{"formula": "rhombohedral RbNbCl6", "sg": "R-3m", "case": "substitutional S on the Cl site, substituted fraction x = 1/24", "xc": "DD-r2SCANH", "remark": "doubtful", "theoretical widest gap near the Fermi level [eV]": 2.865}
{"formula": "monoclinic NaSrBO3", "sg": "P21/c", "case": "substitutional Cd on the Na site, substituted fraction x = 1/8", "xc": "HSE06", "theoretical widest gap near the Fermi level [eV]": 2.812, "theoretical gap between filled and empty levels [eV]": 1.262, "net spin moment of the cell [μB]": 1, "largest spin moment on one atom [μB]": 0.201}
{"formula": "monoclinic KYSiS4", "sg": "P21", "case": "substitutional Ga on the Si site, substituted fraction x = 1/4", "xc": "r²SCAN", "theoretical widest gap near the Fermi level [eV]": 2.933, "theoretical gap between filled and empty levels [eV]": 0.000}
{"formula": "orthorhombic Sr2Ta2O7", "sg": "Cmcm", "case": "substitutional Y on the Sr site (12-fold site), substituted fraction x = 1/8", "xc": "TM", "theoretical widest gap near the Fermi level [eV]": 3.223, "theoretical gap between filled and empty levels [eV]": 0.000, "experimental value": "undoped Sr2Ta2O7 (Cmcm): band gap 4.6 eV (powder)"}
{"formula": "monoclinic Cd3Zn3Se2Te4", "sg": "Pm", "case": "substitutional Cl on the Se site (next to 4 Cd), substituted fraction x = 1/4", "xc": "HSE06", "theoretical widest gap near the Fermi level [eV]": 1.382, "theoretical gap between filled and empty levels [eV]": 0.000}
{"formula": "pyrochlore In2Si2O7", "case": "substitutional Fe on the In site, substituted fraction x = 1/8", "xc": "DD-RSH-CAM", "theoretical widest gap near the Fermi level [eV]": 5.270, "theoretical gap between filled and empty levels [eV]": 5.270, "net spin moment of the cell [μB]": 5, "largest spin moment on one atom [μB]": 4.389}
{"formula": "Ga5AlP6", "sg": "P-4m2", "case": "Si substituting for Ga (site 3 of 3), 1 in 20", "xc": "PBEsol+D3(BJ)", "theoretical widest gap near the Fermi level [eV]": 1.189, "theoretical gap between filled and empty levels [eV]": 0.000}
{"formula": "rhombohedral Cd2Zn2Se3Te", "sg": "R3m", "case": "substitutional In on the Cd site (site 1 of 2), substituted fraction x = 1/8", "xc": "HSE06", "theoretical widest gap near the Fermi level [eV]": 0.946, "theoretical gap between filled and empty levels [eV]": 0.000}
{"formula": "YSc4AlN6", "sg": "Cm", "case": "neutral Y-on-Sc antisite (site 2 of 4), 24-atom cell", "xc": "r2SCAN0", "theoretical widest gap near the Fermi level [eV]": 2.190, "theoretical gap between filled and empty levels [eV]": 2.190}
{"formula": "Sc2In3AlN6", "sg": "Cm", "xc": "HSE06", "theoretical widest gap near the Fermi level [eV]": 2.407, "theoretical gap between filled and empty levels [eV]": 2.407}
{"formula": "sphalerite ZnTe", "xc": "LDA", "theoretical widest gap near the Fermi level [eV]": 1.057, "theoretical gap between filled and empty levels [eV]": 1.057, "experimental value": "band gap 2.2 eV (sphalerite)"}
{"formula": "orthorhombic TlPS3", "sg": "Immm", "xc": "HISS", "theoretical widest gap near the Fermi level [eV]": 3.321, "theoretical gap between filled and empty levels [eV]": 3.321}
{"formula": "rhombohedral BeZn4S3Te2", "sg": "R3m", "xc": "r2SCAN+D4", "theoretical widest gap near the Fermi level [eV]": 0.967, "theoretical gap between filled and empty levels [eV]": 0.967}
{"formula": "rhombohedral HfGe3Si2N8", "sg": "R3m", "xc": "HSE06", "theoretical widest gap near the Fermi level [eV]": 3.047, "theoretical gap between filled and empty levels [eV]": 3.047}
{"formula": "monoclinic Li3LuBr6", "sg": "C2", "case": "neutral Br monovacancy (site 2 of 3), 30 atoms per supercell", "xc": "HSE06", "theoretical widest gap near the Fermi level [eV]": 3.714, "theoretical gap between filled and empty levels [eV]": 1.407, "net spin moment of the cell [μB]": 1, "largest spin moment on one atom [μB]": 0.154}
{"formula": "tetragonal Li2TlI3", "sg": "P-4m2", "xc": "HSE06", "theoretical widest gap near the Fermi level [eV]": 3.816, "theoretical gap between filled and empty levels [eV]": 3.816}
{"formula": "As4S3Te3", "case": "Se substituting for Te (6-fold site) in a sheet, 1 in 6", "xc": "HSE06@PBE", "theoretical widest gap near the Fermi level [eV]": 1.426, "theoretical gap between filled and empty levels [eV]": 1.426}
{"formula": "In6GaP4As3", "sg": "Cm", "case": "neutral Li interstitial, 28-atom cell", "xc": "HSE06", "theoretical widest gap near the Fermi level [eV]": 0.874, "theoretical gap between filled and empty levels [eV]": 0.000}
{"formula": "wurtzite-derived ZnSiN2", "xc": "r2SCAN+rVV10", "theoretical widest gap near the Fermi level [eV]": 3.886, "theoretical gap between filled and empty levels [eV]": 3.886}
{"formula": "monoclinic TlNbOF4", "sg": "C2", "case": "substitutional Ge on the Nb site, substituted fraction x = 1/4", "xc": "HSE06", "remark": "doubtful", "theoretical widest gap near the Fermi level [eV]": 2.576}
{"formula": "Ba2In2O5", "sg": "Pmm2", "case": "neutral H interstitial, 36-atom cell", "xc": "HSE06", "theoretical widest gap near the Fermi level [eV]": 0.670, "theoretical gap between filled and empty levels [eV]": 0.586, "net spin moment of the cell [μB]": 1, "largest spin moment on one atom [μB]": 0.150, "experimental value": "Ba2In2O5 (Ima2): optical gap 2.94 eV (at an unstated temperature, by diffuse reflectance spectroscopy, on a polycrystal)"}
{"formula": "Cu5As2O10", "sg": "P-1", "case": "neutral Cu vacancy (site 3 of 3), 34-atom cell", "xc": "HSE06", "theoretical widest gap near the Fermi level [eV]": 1.694, "theoretical gap between filled and empty levels [eV]": 1.694, "net spin moment of the cell [μB]": 7, "largest spin moment on one atom [μB]": 0.777}
{"formula": "wolframite-type NiMoO4", "case": "substitutional Sb on the Ni site, substituted fraction x = 1/4", "xc": "B3LYP", "theoretical widest gap near the Fermi level [eV]": 1.104, "theoretical gap between filled and empty levels [eV]": 0.000, "net spin moment of the cell [μB]": 5, "largest spin moment on one atom [μB]": 1.651, "experimental value": "undoped NiMoO4 (P2/c): band gap 1.7 eV (polycrystal, 295 K, optical reflectance edge)"}
{"formula": "rhombohedral Mg2STe", "sg": "R3m", "case": "neutral Cu interstitial, 64 atoms per supercell", "xc": "HSE06", "theoretical widest gap near the Fermi level [eV]": 2.256, "theoretical gap between filled and empty levels [eV]": 0.000}
{"formula": "orthorhombic Bi3TaO7", "sg": "C2221", "xc": "mBJ", "theoretical widest gap near the Fermi level [eV]": 3.351, "theoretical gap between filled and empty levels [eV]": 3.351}
{"formula": "B-Ta2O5", "case": "substitutional Cu on the Ta site, substituted fraction x = 1/12", "xc": "HSE06", "theoretical widest gap near the Fermi level [eV]": 3.591, "theoretical gap between filled and empty levels [eV]": 0.644, "experimental value": "undoped Ta2O5 (phase not stated): band gap 3.9 eV"}
{"formula": "Ag2TlAlS4", "sg": "I-4", "case": "In substituting for Al, 1 in 4", "xc": "HSE06", "remark": "doubtful", "theoretical widest gap near the Fermi level [eV]": 1.401}
{"formula": "HgTeCl", "case": "2D sheet", "xc": "GGA-PBEsol", "theoretical widest gap near the Fermi level [eV]": 1.325, "theoretical gap between filled and empty levels [eV]": 1.325}
{"formula": "orthorhombic LaAuS2", "sg": "Pbcm", "xc": "HSEsol", "theoretical widest gap near the Fermi level [eV]": 2.022, "theoretical gap between filled and empty levels [eV]": 2.022}
{"formula": "Y6ScAlN8", "sg": "P2/m", "case": "neutral Y vacancy (site 1 of 4), 32-atom cell", "xc": "HSE06", "remark": "doubtful: the moment doesn't fit the electron count, so bands are partly filled on this k-mesh", "theoretical widest gap near the Fermi level [eV]": 0.862, "theoretical gap between filled and empty levels [eV]": 0.000, "net spin moment of the cell [μB]": 2.75, "largest spin moment on one atom [μB]": 0.491}
{"formula": "monoclinic SrYCuS3", "sg": "P21/m", "case": "neutral S monovacancy (next to 2 Sr and 3 Y), 36 atoms per supercell", "xc": "DD-r2SCANH", "theoretical widest gap near the Fermi level [eV]": 1.032, "net spin moment of the cell [μB]": 0.001, "largest spin moment on one atom [μB]": 0.005}
{"formula": "orthorhombic Ge3Si2", "sg": "Imm2", "case": "neutral Ge monovacancy (site 3 of 6), 30 atoms per supercell", "xc": "HSE06", "theoretical widest gap near the Fermi level [eV]": 0.229, "theoretical gap between filled and empty levels [eV]": 0.000, "experimental value": "Si0.4Ge0.6 (alloy, amorphous): optical gap 1.53 eV (film, hydrogenated (about 10 at.% H), E04 gap (absorption 10^4 cm-1), photothermal deflection spectroscopy)"}